Computed values

hexagonal BaV₆O₁₁ (barium vanadium oxide) (space group P6₃/mmc) by PBE0 -> μ_spin(V) 1.53 Bohr magnetons
kagome Fe₃Sn₂ by revPBE -> formation energy from the elements 0.03 eV per atom
AgVO2(IO3)2 (space group Pccn) by HSE06, corrected for spin-orbit coupling -> calculated VBM–CBM gap 2.98 eV
tetragonal K₂ZnSn₂Se₆ (potassium zinc tin selenide) (space group P4/ncc) by r²SCAN -> average volume per atom 30.8 Å³/atom; vs measured: volume = 29.55 Å³/atom (293 K, diffraction)
ZnAs (space group Pbca), on the r2SCAN structure by G0W0@r²SCAN, plus r²SCAN's shift by spin-orbit coupling -> calculated smallest direct gap 1.32 eV
monoclinic BaSnS₂ (barium tin sulfide) (space group P2₁/c) by rVV10 -> average volume per atom 29.9 Å³/atom; vs measured: volume = 28.57 Å³/atom (diffraction)
LiSrBO3 (space group P21/c) by B3LYP -> formation energy from the elements -2.92 eV per atom
A15 V3Ga (space group Pm-3n) by vdW-DF-cx -> cell parameter a 4.729 Å; vs measured: a = 4.816 Å (A15)
B2 LuIr (space group Pm-3m) by PBE0 -> μ_spin(Ir) 0.00 Bohr magnetons
orthorhombic OsSb₂ (osmium antimonide) (space group Pnnm) by r²SCAN0 -> cell parameter a 5.918 Å, unit-cell parameter b 6.672 Å, length of lattice vector c 3.206 Å; vs measured: a = 5.938, b = 6.696, c = 3.204 Å (298 K, diffraction, on the paper's own axes)
B2 ZrRu by r²SCAN+rVV10 -> net magnetic moment μ 0.00 Bohr magnetons per atom
Li2In2GeS6 (space group Cc) by r²SCAN0 -> average volume per atom 22.8 Å³/atom; vs measured: volume = 22.29 Å³/atom (296 K, diffraction)
β-MgMoO4 (space group C2/m) by r²SCAN0 -> calculated VBM–CBM gap 6.46 eV; vs measured: optical gap = 4.97 eV (the energy at which the edge's Urbach tails converge, from 100 to 500 K, by optical absorption, on a single crystal)
orthorhombic CsOH (space group Cmc2₁) by r²SCANh -> formation energy from the elements -1.40 eV per atom; vs measured: CsOH (Cmcm): formation enthalpy = -417 kJ/mol (298 K)
chalcopyrite CuInS₂ (space group I-42d) by GGA-PBEsol -> average volume per atom 20.8 Å³/atom; vs measured: volume = 21.04 Å³/atom (diffraction)
half-Heusler ErPdBi by r²SCANh -> isotropic modulus of rigidity 45.0 GPa, Young's modulus of a randomly oriented polycrystal 116 GPa, effective isotropic Poisson ratio 0.291, elastic modulus C11 147 GPa, elastic modulus C12 65.5 GPa, elastic modulus C13 65.5 GPa; vs measured: Young's modulus = 110 GPa (half-Heusler, polycrystal, spark plasma sintered, PEM)